{"formula": "NaBi₂NbO₆", "sg": "P4mm, #99", "xc": "SevenNet-l3i5 (machine-learned potential)", "remark": "without LO-TO splitting", "highest-frequency Γ mode without LO–TO splitting [1/cm]": 657}
{"formula": "LuVCd", "sg": "Fmm2, #42", "xc": "PBEsol", "density of electronic states g(E) within roughly 0.4 eV on either side of the Fermi level [states/eV per atom]": 0.681, "max. atomic spin moment m_s [Bohr magnetons]": 2.369}
{"formula": "CoCuSn₂", "sg": "P3̄m1, #164", "case": "-1.6% (112̄0) biaxial strain", "xc": "PET-OMat-S (machine-learned potential)", "ΔE vs. the undeformed cell [meV/atom]": 3.864, "mean in-plane stress σ_∥ (positive = tensile) [GPa]": -2.197}
{"formula": "FeCoNi6", "sg": "P4/mmm", "xc": "MEAM (force field)", "modulus of rigidity (Hill average) [GPa]": 91.54, "Hill-averaged Young's modulus [GPa]": 236.6, "single-crystal elastic constant C11 [GPa]": 271.5, "single-crystal elastic constant C12 [GPa]": 150.5, "single-crystal elastic constant C13 [GPa]": 147.3, "single-crystal elastic constant C33 [GPa]": 276.4}
{"formula": "CdI2-type PdTe₂", "case": "shear strain of +3.38% between the [11̄00] and [0001] directions", "xc": "WC", "density of electronic states g(E) within roughly 0.2 eV on either side of the Fermi level [states/eV per atom]": 0.481, "ΔE vs. the undeformed cell [meV/atom]": 1.953, "shear stress [GPa]": 0.890}
{"formula": "Cd3Zn", "sg": "Pm-3m", "xc": "PW91", "cell volume per atom [Å³ per atom]": 21}
{"formula": "WVS₂Te₂", "case": "two-dimensional crystal, under an in-plane biaxial strain of +3%", "xc": "r2SCAN", "magnetic moment [Bohr magnetons per atom]": 0.1}
{"formula": "EuSnNSb", "sg": "P3m1, #156", "xc": "PBE", "calculated band-gap energy [eV]": 0.0}
{"formula": "NiSbS₃", "case": "two-dimensional crystal", "xc": "revPBE", "ionisation energy [eV]": 4.9}
{"formula": "CrCl₃", "case": "two-dimensional crystal, under an in-plane biaxial strain of +3%", "xc": "LDA", "electron affinity χ [eV]": 5.0}
{"formula": "ordered PtSi₀.₂₅Ge₀.₇₅", "sg": "Pm, #6", "case": "+2% (100) biaxial strain", "xc": "r2SCAN", "cell volume per atom [Å³ per atom]": 16}
{"formula": "tetradymite-type Sb₂SeTe₂", "case": "uniaxial strain ε = +1.2% along [0001]", "xc": "PBE+D3(BJ)", "avg. transverse strain ε_T [%]": -0.311}
{"formula": "SiMoO₅", "sg": "Amm2, #38", "xc": "PBEsol", "crystal density [g/cm³]": 4.305, "mean nearest-neighbour distance [angstrom]": 1.803, "unit cell dimension a [angstrom]": 3.628, "unit cell dimension b [angstrom]": 3.620, "lattice constant c [angstrom]": 11.98, "average distance from the Si site to its 5 nearest neighbors [angstrom]": 1.812}
{"formula": "PbSnNb₂O₆", "sg": "P4/mmm, #123", "xc": "MACE-MPA-0 (machine-learned potential)", "bulk modulus [GPa]": 185}
{"formula": "GaN", "xc": "HSE06", "calculated band-gap energy [eV]": 3.2, "expt.": "band gap = 3.34 eV"}
{"formula": "ordered Ge₀.₅Sn₀.₅O₂", "sg": "Cmmm, #65", "xc": "WC", "remark": "doubtful: it includes the strain energy of another functional's geometry", "E_f [eV/atom]": -1.7}
{"formula": "Bi₅SbTe₉", "case": "two-dimensional crystal, under an in-plane biaxial strain of +0.5%", "xc": "PBEsol+D3(BJ)", "hole effective mass m_h* harmonically averaged over directions [mₑ]": 1.443}
{"formula": "alpha-V₂O₅", "case": "+0.5% (100) biaxial strain", "xc": "PBEsol", "distance from oxygen to the furthest atom in its first coordination sphere [angstrom]": 2.034, "strain perpendicular to the (100) plane [%]": -0.288}
{"formula": "WRe₃S₃Se₅", "sg": "Pm, #6", "xc": "PET-MAD-S 1.6 (machine-learned potential)", "remark": "doubtful: it includes the strain energy of another functional's geometry", "E_f [eV/atom]": -0.4}
{"formula": "ScTaPt2", "sg": "Amm2", "xc": "PBEsol", "unit cell dimension a [angstrom]": 4.538, "unit cell dimension b [angstrom]": 2.897, "lattice constant c [angstrom]": 10.25, "crystal density [g/cm³]": 15.19, "mean nearest-neighbour distance [angstrom]": 2.682}
{"formula": "AlN", "case": "uniaxial strain ε = -2.25% along [112̄0]", "xc": "HSE06", "calculated band-gap energy [eV]": 5.7, "expt.": "unstrained AlN (P63mc): band gap = 6.28 eV"}
{"formula": "WV₃O₈", "sg": "Pmmm, #47", "xc": "PBEsol", "magnetic moment [Bohr magnetons per atom]": 0.3}
{"formula": "Hf₄Al₂CN", "sg": "P3̄m1, #164", "case": "+1% (0001) biaxial strain", "xc": "PBE", "calculated band-gap energy [eV]": 0.0}
{"formula": "In", "sg": "I4/mmm", "case": "at 3 GPa", "xc": "WC", "resistivity–mean free path product in the basal plane [10⁻¹⁶ Ω m²]": 6.385, "ρ_0λ along c [10⁻¹⁶ Ω m²]": 7.056}
{"formula": "ordered GeS₀.₅Se₀.₅", "sg": "P2₁/m, #11", "xc": "LDA (VWN)", "calculated minimum vertical band gap [eV]": 1.018, "expt.": "GeS0.5Se0.5 (alloy, Pnma): smallest direct gap = 1.38 eV (polarised absorption and photoreflectance)"}
{"formula": "CaCo₁₁O₁₆", "sg": "P4̄m2, #115", "xc": "PBE+U", "E_f [eV/atom]": -1.5}
{"formula": "CsRbW₄N₁₂", "sg": "F4̄3m, #216", "case": "at the lattice parameters of CsRbW₄O₁₂", "xc": "LDA", "density of electronic states g(E) within roughly 0.4 eV on either side of the Fermi level [states/eV per atom]": 0.782}
{"formula": "Hf₄CN₃", "sg": "R3̄m, #166", "case": "uniaxial strain ε = +2% along [0001]", "xc": "PBEsol", "unit cell dimension a [angstrom]": 3.183, "lattice constant c [angstrom]": 31.91, "crystal density [g/cm³]": 13.66, "mean nearest-neighbour distance [angstrom]": 2.256, "shortest N–neighbor distance in the first coordination shell [angstrom]": 2.255, "distance from nitrogen to the furthest atom in its first coordination sphere [angstrom]": 2.306}
{"formula": "Hf₃ZrNb₂N₆", "sg": "P3m1, #156", "xc": "r2SCAN+rVV10", "density of electronic states g(E) within roughly 0.4 eV on either side of the Fermi level [states/eV per atom]": 0.365}
{"formula": "ordered Ta₀.₂Nb₀.₈N", "sg": "Amm2, #38", "case": "+2.25% (001) biaxial strain, out-of-plane dimension fixed", "xc": "r2SCAN", "calculated band-gap energy [eV]": 0.0}
{"formula": "In₃Al₄P₃As₄", "sg": "R3m, #160", "case": "uniaxial strain ε = +1.6% along [0001]", "xc": "PBEsol", "avg. transverse strain ε_T [%]": -0.352}
{"formula": "ordered Ge₀.₂₅Si₀.₇₅", "sg": "P4̄m2, #115", "xc": "PBE", "cell volume per atom [Å³ per atom]": 21}